compound; symmetry; theory; volume per atom [A^3/atom]; measured
yttrium orthoaluminate (YAlO3); R-3c; DFT-PBE; 10.4; YAlO3 (P63/mmc): volume = 12.34 Å³/atom (diffraction)
Al2FeCo3; P-3m1; MACE-MPA-0 (machine-learned potential); 11.7; -
TaTi2C3; Immm; MACE-MPA-0 (machine-learned potential); 10.5; -
Sn2ZnMgO6; R3; RPBE; 12.1; -
silicon-III; -; PET-OMAD-S (machine-learned potential); 18.0; volume = 18.26 Å³/atom (diffraction)
Cd4RbAs3; P4/mmm; MACE-MPA-0 (machine-learned potential); 28.1; Cd4RbAs3 (R-3m): volume = 26.70 Å³/atom (200 K, diffraction)
SnPbTe2; R-3m; SevenNet-l3i5 (machine-learned potential); 34.2; -
lutetium nickel borocarbide (LuNi2B2C); I4/mmm; SevenNet-l3i5 (machine-learned potential); 10.6; -
VNbO4; F222; SevenNet-l3i5 (machine-learned potential); 12.9; -
NiCoHfSi2; C2/m; DFT (LDA); 12.8; -
In3AlPAs2Sb; Amm2; DFT-PBEsol; 22.2; -
zinc-blende InSb; F-43m; PET-OMat-S+D3(BJ) (machine-learned potential); 35.2; volume = 34.12 Å³/atom (diffraction)
B1 lead selenide; -; CHGNet 0.3.0 (machine-learned potential); 30.0; volume = 28.45 Å³/atom (120 K, diffraction)
Bi7Pt4Sb; R3; DFT-PBE; 26.2; -
Ge4TeSe3; R3m; PET-MAD-S 1.6 (machine-learned potential); 25.3; -
CoFeCrSi; F-43m; PET-OMat-S (machine-learned potential); 11.3; -
NbAu; Pm-3m; MACE-MPA-0 (machine-learned potential); 18.5; -
Al3GaSb2Bi2; C2; DFT-PBE; 31.7; -
CuPt-ordered GaInSb2; R3m; PET-MAD-S 1.6+D3(BJ) (machine-learned potential); 31.4; -
RhMnS4; P21/c; DFT-PBEsol; 13.8; -
LaB2C2; P4/mbm; DFT-PBE; 11.6; volume = 11.55 Å³/atom (diffraction)
orthorhombic tridymite (silica); C2221; DFT-PBE; 15.7; volume = 15.08 Å³/atom (diffraction)
InGaO3; R3c; MACE-MPA-0 (machine-learned potential); 11.4; InGaO3 (P63/mmc): volume = 11.42 Å³/atom (diffraction)
indium (In); P63/mmc; MACE-MPA-0 (machine-learned potential); 27.4; In (I4/mmm): volume = 26.14 Å³/atom (diffraction)
TeSe2; P1; DFT (LDA); 25.1; -
Sn3PbO8; Cmmm; SevenNet-0 (machine-learned potential); 13.1; -
Cu2Mg Laves phase; -; EAM (force field); 15.2; volume = 14.42 Å³/atom (diffraction)
Si4Ge2CSn; Pm; PET-MAD-S 1.6 (machine-learned potential); 19.5; -
Pb2TlCsBr6; Pmn21; PET-OMAD-S (machine-learned potential); 34.5; -
HgZnSeS; R3m; PBEsol+D3(BJ); 23.1; -
Al4Ag; C2/m; PET-MAD-S 1.6 (machine-learned potential); 16.2; -
Ni6PtFe; Fm-3m; EAM (force field); 11.1; -